Calculated properties

Calculations on Cs2Rb5Au3O2 [I4/mmm] with r²SCAN yield a magnitude of CQ(O) of 0.014 MHz.
Calculations on Si on O's site in amorphous Si4O5N2 (mean over sites) with HSE (remark: this method missed its lab check in oxides; a learned potential made the glass; HSE06 spreads holes too much in silica; often inside a band) yield a vertical charge transition level above the VBM, charge +1 to +2 of -0.61 eV, an E_CBM − ε_vert(+1→+2) of 6.09 eV, a vertical charge transition level above the VBM, charge 0 to -1 of 5.35 eV, an E_CBM − ε_vert(0→-1) of 0.13 eV, a vertical charge transition level above the VBM, charge -1 to -2 of 5.75 eV and an E_CBM − ε_vert(-1→-2) of -0.29 eV.
With r²SCAN, we obtain for LaIrC2 [Cc] a magnitude of CQ(Ir) of 1100 MHz and a max. NQR freq. (Ir) of 554 MHz.
Calculations on LaFe [R-3m] with r²SCAN + SOC yield an orbital contribution to the La magnetic moment with spins oriented along the c axis of -0.011 Bohr magnetons, an orbital contribution to the Fe magnetic moment with spins oriented along the c axis of 0.037 Bohr magnetons, a La orbital magnetic moment (spin quantization axis along a) of -0.016 Bohr magnetons and a Fe orbital magnetic moment (spin quantization axis along a) of 0.043 Bohr magnetons.
Calculations on PbB5O7F3 [Cmc21] (at 300 K) with r²SCAN yield a cutoff frequency for 50% of the phonon heat transport of 98 cm⁻¹.
Calculations on I41/a BaMoO4(001) on Cmc21 Bi2GeO5(100) with r²SCAN+rVV10 with HSE06 band edges (remark: this method missed its lab check) yield a conduction-band offset (BaMoO4 minus Bi2GeO5) of 1.46 eV.
Calculations on Sc2PdPtGa4 [Amm2] with r²SCAN yield an electric field gradient (EFG) Vzz at platinum nuclei of 12.5 ×10²¹ V/m² and an EFG asymmetry parameter η at the Pt site of 0.08.
Calculations on BaCuCrS3 [Cmcm] with r²SCAN + SOC yield a MAE per unit volume of 0.014 MJ/m³ and an E_MAE of 0.010 meV per magnetic atom.
Calculations on CoPd9Pt2 [P4/mmm] with r²SCAN yield a cobalt 3d density of states at the Fermi energy per eV per cobalt atom of 0.62, a palladium 4d density of states at the Fermi energy per eV per palladium atom of 0.99 and a platinum 5d density of states at the Fermi energy per eV per platinum atom of 1.16.
Calculations on Mg on In's site in Ba2In2O5 [Ima2] (site 4b at 0.25 0.56 0.03, in the growth that favours it most) with r²SCAN with HSE06 band edges yield a defect formation energy ΔHD,q (q = 0, EF = EV) of 1.14 eV and a defect formation energy ΔHD,q (q = -1, EF = EV) of 1.73 eV.
With r²SCAN with HSE06 band edges, we obtain for W on V's site in BaV8O21 [P-1] (site 2i at 0.46 0.18 0.08) (remark: further charges may be stable) a donor level (0/+) below Ec of 0.11 eV.
Calculations on Pd2Pt3Cu2 [C2/m] with r²SCAN yield an EFG asymmetry parameter η at the Pd site of 0.49.
Calculations on La2Fe5Si4 [Fmmm] with r²SCAN + SOC yield a MAE per unit volume of 0.75 MJ/m³ and an E_MAE of 0.17 meV per magnetic atom.
Calculations on an O self-interstitial in mazorite (tribasic barium phosphate) (in the growth that favours it most) with r²SCAN with HSE06 band edges yield a defect formation energy ΔHD,q (q = +2, EF = EV) of 1.25 eV.
Measurements on Cu2MgSiS4 (Pmn21) find a band gap of 3.2 eV (powder, UV/Vis/NIR diffuse reflectance). With G₀W₀@r²SCAN, plus r²SCAN's shift by spin-orbit coupling, we obtain for wurtzite-stannite Cu2MgSiS4 (on the r2SCAN structure) a computed smallest valence-to-conduction band separation at the same k-point of 3.21 eV.
With r²SCAN, we obtain for the 197Au Mössbauer spectrum of Pt2AuZn [P4/mmm] a gold quadrupole splitting Δ of -0.27 mm/s, an electric field gradient (EFG) Vzz at gold nuclei of -2.54 ×10²¹ V/m² and an EFG asymmetry parameter η at the Au site of 0.00.
With HSE06 + SOC, we obtain for electron transport in AgCu2SbSe4 [I-42m] a Seebeck coefficient S at T = 900 K and doping concentration 1e+18 cm⁻³ of -117 μV/K, a Seebeck coefficient S at T = 900 K and doping concentration 1e+19 cm⁻³ of -204 μV/K and a Seebeck coefficient S at T = 900 K and doping concentration 1e+20 cm⁻³ of -162 μV/K.
Calculations on electron transport in BaNiN3 [C2/m] with HSE06 + SOC yield a Seebeck coefficient S at T = 900 K and doping concentration 1e+18 cm⁻³ of -797 μV/K, a Seebeck coefficient S at T = 900 K and doping concentration 1e+19 cm⁻³ of -602 μV/K, a Seebeck coefficient S at T = 900 K and doping concentration 1e+20 cm⁻³ of -404 μV/K and a Seebeck coefficient S at T = 900 K and doping concentration 1e+21 cm⁻³ of -212 μV/K.
With r²SCAN, we obtain for Y2(CN2)3 (yttrium cyanamide) [C2/m] an electron effective mass including polaronic renormalisation of 2.0 mₑ.
Calculations on a Nb dopant on a Ti site in MgTi2O2(PO4)2 [P21/c] (in the growth that favours it most) with r²SCAN with HSE06 band edges (remark: further charges may be stable) yield a defect formation energy ΔHD,q (q = +1, EF = EV) of -3.51 eV and a defect formation energy ΔHD,q (q = 0, EF = EV) of 0.67 eV.
With r²SCAN, we obtain for the 193Ir Mössbauer effect in Ta3W2Ir [P4/mmm] an iridium quadrupole splitting Δ of -3.92 mm/s, an electric field gradient (EFG) Vzz at iridium nuclei of -25.4 ×10²¹ V/m² and an EFG asymmetry parameter η at the Ir site of 0.00.
With r²SCAN, we obtain for itsiite (Ba2CaSi4B2O14) (at 300 K) a cutoff frequency for 90% of the phonon heat transport of 364 cm⁻¹.
With r²SCAN with HSE06 band edges, we obtain for a Cl dopant on an O site in MgZn7O8 [P3m1] (site 1b at 1/3 2/3 0.88, in the growth that favours it most) (remark: further charges may be stable) a formation energy with the Fermi level at midgap of -0.48 eV.
Calculations on a film of Bi2Te3(0001) on KMgF3(110) with r²SCAN+rVV10 with HSE06 band edges yield a valence-band offset (Bi2Te3 minus KMgF3) of 5.30 eV and a conduction-band offset (Bi2Te3 minus KMgF3) of -4.41 eV.
With HSE, we obtain for SmIr3B2 [P6/mmm] an intrinsic S at 300 K of -5 μV/K, an intrinsic S at 600 K of -10 μV/K and an intrinsic S at 900 K of -15 μV/K.
With r²SCAN+rVV10, we obtain for TaN(10-10) (P-62m) on an AlInN2(100) [wurtzite (11-20)] substrate a shortest interfacial contact distance of 2.20 Å and an interface dipole of 0.80 eV.
With r²SCAN, we obtain for TiVIr2 [Cmcm] an electric field gradient (EFG) Vzz at iridium nuclei of 8.55 ×10²¹ V/m², an EFG asymmetry parameter η at the Ir site of 0.46, a magnitude of CQ(Ir) of 169 MHz and a max. NQR freq. (Ir) of 87.2 MHz.
Calculations on holes in Ca4Mg4Fe3H22 [P-43m] with HSE06 + SOC (remark: The holes are so heavy that they may hop rather than move in bands, which the calculation assumes) yield a Seebeck coefficient S at T = 600 K and doping concentration 1e+18 cm⁻³ of 904 μV/K, a Seebeck coefficient S at T = 600 K and doping concentration 1e+19 cm⁻³ of 705 μV/K, a Seebeck coefficient S at T = 600 K and doping concentration 1e+20 cm⁻³ of 507 μV/K and a Seebeck coefficient S at T = 600 K and doping concentration 1e+21 cm⁻³ of 310 μV/K.
With r²SCAN+rVV10 shifted to the HSE06 gap, we obtain for C4N4S4Cl2 [Pbca] a linear absorption coefficient (direct transitions, 589 nm) of 29 per μm.
Calculations on TmAsS [Pnma] with r²SCAN yield a daylight transmittance of a 10 nm film of 39 %.
Calculations on YScRu4 [F-43m] with r²SCAN yield a mean combined spin moment of each Ru atom and the polarization it induces of 0.16 Bohr magnetons.
Calculations on LaCoP [P63/mmc] with r²SCAN + SOC yield an orbital contribution to the La magnetic moment with spins oriented along the c axis of -0.002 Bohr magnetons and a La orbital magnetic moment (spin quantization axis along a) of -0.013 Bohr magnetons.